Computed values

r2SCAN+rVV10 gives Ga2InAsP2 (Imm2) an average effective mass of the heavier carrier of 0.29 mₑ.
r2SCAN+rVV10 gives NaCuS (P-6m2) a formation energy of -0.77 eV atom⁻¹.
a learned potential, harmonic, on a structure that the potential relaxed and DFT didn't gives Ta2CoNiH4 (Amm2) (element: H) a wavenumber of the lowest-lying q = 0 optical phonon computed with an ML potential (negative for an unstable mode) of 100 1/cm, a MLIP highest zone-center phonon frequency without the non-analytical correction of 1454 1/cm, a MLIP-predicted frequency of the softest cell-doubling mode (negative for an unstable mode) of 45 1/cm, a MLIP minimum phonon frequency ω_min (negative if imaginary, otherwise 0) of 0 1/cm, a highest phonon frequency from a machine-learned interatomic potential of 1468 1/cm and a first moment of the normalised phonon DOS from a machine-learned potential of 740 1/cm.
hybrid DFT (HSE06) predicts that AuLi3Se2 (Ibam) has a theoretical band gap of 2.86 eV.
DFT (r2SCAN) predicts that In4Tl4IrAc2 (P4/mmm) has a formation energy of -0.41 eV atom⁻¹.
DFT (r2SCAN) gives BeW2B2 (Immm) a net magnetic moment μ of 0.00 μ_B/atom.
hybrid DFT (HSE06) predicts that BiSbO2I2 (Pmma) has a theoretical band gap of 1.99 eV.
r2SCAN+rVV10 predicts that KCsTeO3 (P-3m1) has a mean atomic volume of 21.9 Å^3/atom.
r2SCAN+rVV10 predicts that Y5Sr2As5 (R-3m) has an ω_max(Γ) without LO-TO splitting of 207 1/cm, a min. optical phonon freq. of 39 1/cm and a frequency of Sr vibrating in phase with its periodic images of 116 1/cm.
r2SCAN+rVV10 predicts that Gd2SnO2Br4 (Imm2) has a largest site-resolved magnetic moment of 6.84 Bohr magnetons, a magnetization of 0.00 T and a FM stabilisation energy against the most favourable competing order of -4.7 meV per magnetic atom.
As measured, In2Se3 (R-3m) has a volume of 27.85 Å³/atom (diffraction). rev-vdW-DF2 predicts that β-In2Se3 (R-3m) has a mean atomic volume of 25.5 Å^3/atom.
r2SCAN+rVV10 predicts that NaAuSc2O4 (P-3m1) has a net magnetic moment μ of 0.00 μ_B/atom.